Simulation summary

Crystal & Space group & System & Method & Remark & Result & experimental value \\
\hline
Hf3ZrP3O & Imma & - & GAM & doubtful: it includes the strain energy of another functional's geometry & energy of mixing ΔE_mix (reference states: Zr4P3O and Hf4P3O, both in space group Cmmm) -2.047 meV/atom & - \\
orthorhombic InNOZn (010) surface & Pmc2_1, No. 26 & 17.4 Å thick film & TM & doubtful: it includes the strain energy of another functional's geometry & surface energy σ 1.75 J/m2 & - \\
monoclinic Co2Mg3Y4 & P2/m, No. 10 & - & OFR2 & - & electronic density of states near the Fermi level (within about 0.4 eV) 0.908 states/eV per atom & - \\
monoclinic ordered CsK0.5Rb0.5Te0.5Se2.5 & Cm, No. 8 & - & DFT (PBEsol) & - & energy of mixing ΔE_mix (reference states: Cs2KRbTe6 and Cs2KRbSe6, both in space group Cm) -26.72 meV/atom & - \\
tetragonal NiTi4Zn & P4/mmm, No. 123 & - & DFT (PBEsol) & - & mean atomic volume 14.9 A^3/atom & - \\
rhombohedral BiCa2O6Sb & R3, No. 146 & substitutional Sn on the Bi site (Sn(Bi)), 1/4 substitution & PET-OMat-S (machine-learned potential) & - & energy of substitution -0.06 eV & - \\
L12 Pt3Ti (311) surface & Pm-3m, No. 221 & 5.9 Å thick film & r2SCAN+SOC & - & work function Φ 4.84 eV & Pt3Ti (Pm-3m): work function 5.02 eV (single crystal, (111) face, ultraviolet photoelectron spectroscopy) \\
monoclinic Hf2S5SeV & Cm, No. 8 & - & r2SCAN meta-GGA & doubtful: it includes the strain energy of another functional's geometry & energy of mixing ΔE_mix (reference states: VHf2Se6 and VHf2S6, both in space group P-31m) -2.298 meV/atom & - \\
rhombohedral ordered Al0.75Ga0.25Sb0.75As0.25 & R3m, No. 160 & substitutional Hg on the Ga site (Hg(Ga)), 1/4 substitution & r2SCAN meta-GGA & - & computed largest spacing between adjacent energy levels near the Fermi level 0.572 eV; computed occupied-unoccupied gap 0.000 eV & - \\
Ga3RhSc4 & - & film, in (110) orientation,, ca. 9 Å thick, outermost gallium exchanged for indium & HSE12s & - & work function Φ 4.22 eV & - \\
trigonal PdTe2Zr6 & P31m, No. 157 & neutral vacancy on the Zr sublattice (V(Zr)) (12-fold site), 27-atom supercell, elemental reference states & HSE06 hybrid DFT & doubtful: it includes the strain energy of another functional's geometry & formation enthalpy 2.31 eV & - \\
tetragonal nickel(III) phosphate (NiPO4) & I4_1md, No. 109 & - & TM & doubtful: it includes the strain energy of another functional's geometry & ΔH_f -1.46 eV atom⁻¹ & - \\
tetragonal Br4MoO & I4, No. 79 & neutral Br self-interstitial (Br(i)), 30-atom supercell, elemental reference states & rVV10 & - & formation enthalpy 0.99 eV & - \\
monoclinic ordered Cd0.2Hg0.2Zn0.6Te (010) surface & Cm, No. 8 & 6.6 Å thick film & PBEsol+D3(BJ) & - & computed smallest direct gap 1.486 eV & - \\
monoclinic Al2AsB4P3Sb2 & Cm, No. 8 & - & HSE06 hybrid DFT & - & volumetric mass density 4.138 g cm⁻³; average nearest-neighbor distance 2.122 Å; lattice constant a 19.07 Å; lattice parameter b 3.616 Å; unit-cell parameter c 6.266 Å; β angle of the conventional unit cell 109.2 ° & - \\
CrCoB & Fmmm & (110) surface, 5.3 Å film & DFT (PBEsol) & - & electronic density of states near the Fermi level (within about 0.2 eV) 1.037 states/eV per atom; spin polarization near E_F 4.41 %; maximum local spin moment 1.255 μB & - \\
tetragonal InZr3 & I4/mmm, No. 139 & - & r2SCAN meta-GGA & - & lattice constant a 4.370 Å; unit-cell parameter c 9.437 Å & - \\
Bi2O2Te & I4/mmm & Ta substituting for Bi, 1 in 10 & r2SCAN-L & - & electronic density of states near the Fermi level (within about 0.4 eV) 0.240 states/eV per atom & - \\
tetragonal Al2CuPt2 & P4/mbm, No. 127 & substitutional Au on the Pt site (Au(Pt)), 1/12 substitution & r2SCAN meta-GGA & - & electronic density of states near the Fermi level (within about 0.4 eV) 0.242 states/eV per atom & - \\
rhombohedral Cd5Se7Zn2 & R3m, No. 160 & - & DFT (PBEsol) & - & arithmetic mean of the Voigt and Reuss shear moduli 17.65 GPa; E_Hill 47.77 GPa; stiffness matrix element C11 80.62 GPa; stiffness matrix element C12 40.82 GPa & - \\
Y2Rh3Si & P63/mmc & (10-10) surface, 14.2 Å film & optB88-vdW & - & work function Φ 3.42 eV & - \\
triclinic Ag2Au4Pt9 & P-1, No. 2 & - & PET-OMAD-S (machine-learned potential) & - & ΔH_f 0.02 eV atom⁻¹ & - \\
tetragonal FePd2Zn & P4/mmm, No. 123 & - & DFT (PBEsol) & - & electronic density of states near the Fermi level (within about 0.2 eV) 0.501 states/eV per atom; ⟨v_F⟩ 4.961 10⁵ m/s; spin polarization near E_F -50.10 %; arithmetic mean of the Voigt and Reuss shear moduli 76.64 GPa; E_Hill 201.4 GPa; stiffness matrix element C11 292.4 GPa & - \\
cubic FeNb & Pm-3m, No. 221 & - & BLYP & - & electronic density of states near the Fermi level (within about 0.4 eV) 0.995 states/eV per atom; spin polarization near E_F 49.29 %; maximum local spin moment 1.269 μB & - \\
tetragonal GaNi2Sc3 (110) surface & P4/mmm, No. 123 & 6.7 Å thick film & MACE-MPA-0 (machine-learned potential) & - & surface energy σ 1.18 J/m2 & - \\
monoclinic Cu7Rh3 (110) surface & C2/m, No. 12 & 7.0 Å thick film & HSE06 hybrid DFT & - & electronic density of states near the Fermi level (within about 0.2 eV) 0.480 states/eV per atom & - \\
monoclinic ordered Hf0.6Zr0.4S0.4Se1.6 & Cm, No. 8 & 2D form, 1-layer-thick film & TM & - & ionization potential (IP) 5.79 eV & - \\
BaAuSn3 & I4mm & In substituting for Au, 1 in 5 & HSE06 hybrid DFT & doubtful & energy of substitution 1.11 eV & - \\
orthorhombic ordered In0.2Ga0.6Al0.2N & Imm2, No. 44 & neutral vacancy on the Al sublattice (V(Al)), 50-atom supercell, elemental reference states & DFT (PBEsol) & - & formation enthalpy 9.28 eV & - \\
triclinic As2In7P2Sb3 & P1, No. 1 & - & HSE06 hybrid DFT & - & computed largest spacing between adjacent energy levels near the Fermi level 0.308 eV; computed occupied-unoccupied gap 0.308 eV & - \\
tetragonal ordered Sr0.5Ca0.5Si2 & I-4m2, No. 119 & substitutional Zr on the Ca site (Zr(Ca)), 1/5 substitution & OFR2 & - & electronic density of states near the Fermi level (within about 0.4 eV) 0.299 states/eV per atom & - \\
tetragonal HfSi2Ti2 (101) surface & P4/mbm, No. 127 & 10.5 Å thick film & PET-OMat-S (machine-learned potential) & - & surface energy σ 2.26 J/m2 & - \\